Computed values

When hafnium tantalum niobium carbide (HfTa2Nb2C5) in P1 (P1 atomic arrangement) is calculated with DFT (PBEsol), the volume is 11.2 Å³ per atom. We ran DFT (PBE) on ordered Hf0.25Zr0.5Ti0.25O2 in Amm2 (P = 12 GPa) and found that its lattice constant a is 3.511 Å, its lattice constant b is 7.011 Å, its lattice constant c is 10.20 Å, its density is 7.101 g/cm³, its mean distance to the nearest neighbour is 2.007 Å and its shortest distance from Zr to its first shell of neighbours is 2.018 Å. We ran DFT (PBE) on ordered Ga0.5Al0.5P in P-4m2 (in the unit cell of GaAlAs2) (remark: doubtful) and found that its mean electronic relative permittivity is 10.38. Measurements on InP (P63mc) find a band gap of 1.42 eV (nanostructure, 300 K, photoluminescence). We ran GW (G₀W₀@PBEsol) on wurtzite indium phosphide and found that its calculated band gap is 1.21 eV. When a two-dimensional crystal of germanium phosphide (ε_biax = +2.25% in plane) is calculated with PET-OMAD-S (machine-learned potential), the lowest optical phonon at the zone centre (negative if imaginary) is 61.11 cm⁻¹. Measurements on SrRuO3 (perovskite) find a saturation moment per atom of 0.32 μB (approximate, ground state). We ran SCAN on cubic SrRuO3 in Pm-3m and found that its magnetic moment is 0.40 μB per atom. We ran DFT (PBE) on In5Sb3As2 in I-4m2 (-2.25% biaxial strain in the (001) plane) and found that its mean in-plane stress, positive in tension is -1.427 GPa. We ran r²SCAN+rVV10 on ordered Ba2AsCl0.2Br0.8 in R-3m and found that its calculated band gap is 1.27 eV. We ran PBE+U on intermetallic Gd2Ni2Cd in P4/mbm and found that its magnetic moment is 2.93 μB per atom. We ran DFT (PBE) on ordered W0.25Mo0.75N in P-3m1 (-2.25% axial strain in the [0001] direction) and found that its calculated band gap is 0.00 eV. In the lab, SiO2 (P41212) shows a volume of 14.36 Å³/atom (301 K, diffraction). When α-cristobalite SiO2 in P41212 is calculated with rigid-ion Morse (force field), the volume is 13.3 Å³ per atom. We ran PET-OMAD-S (machine-learned potential) on ordered CdS0.75Te0.25 in R-3m and found that its bulk modulus is 71 GPa.